First-principles data

Compound	Space group	Case	lab value	Theory	Remark	Calculated band-gap energy [eV]
BeZn5SSe5	No. 6	-	-	DD-r²SCANH	-	3.20
V2Al	I4/mmm	-	-	r²SCAN+D3(BJ)	-	0.00
MgSiP2	Pna21	-	MgSiP2 (chalcopyrite, I-42d): band gap = 2.34 eV (UV-vis-NIR transmittance)	sX-LDA	-	2.14
In4NPAs2	No. 160	+1% strain applied along the [1-100] axis	-	HISS	-	0.00
Na3MnH6	No. 148	-	-	HSEsol	-	2.41
germanium monoselenide	No. 156	-	GeSe (orthorhombic, Pnma): band gap = 1.16 eV	LDA (VWN)	doubtful: the gap is so narrow that the bands may be crossed or inverted	0.07
Cs4ZnAs2	R-3m	-	-	r2SCAN	-	1.03
SnGe3SeTe3	No. 6	ε_biax = -1% in the (001) plane	-	HISS	-	0.56